First-principles data

Crystal; Space group; System; Theory; Theoretical electronic band gap [eV]; expt.
MgTe; -; (101̄0)-oriented film, about 12 Å thick, with Se for the outermost Te; PBE+D3(BJ); 2.36; -
WTeSe; C2/m; sheet, 2 layers; HSE06@PBE; 1.51; -
Ge2SiP3; Cm; -; HSE06@PBE; 0.71; -
C4Si; R-3m; -; DFT (PBEsol); 0.67; -
Pt₃In₂(0001); P6₃/mmc, #194; 20.6 Å film; DFT (PBE); 0.00; bulk Pt3In2 (P63/mmc): band gap = 0 eV (a metal, no gap)
In₃Ga₂P₄As(112̄0); R3m, #160; 6.2 Å film; DFT (PBE); 0.65; -
CdZnTe₂; P3m1, #156; -; optB88-vdW; 0.53; -
AgHgLi₆; P4/mmm, #123; -; PW91; 0.00; -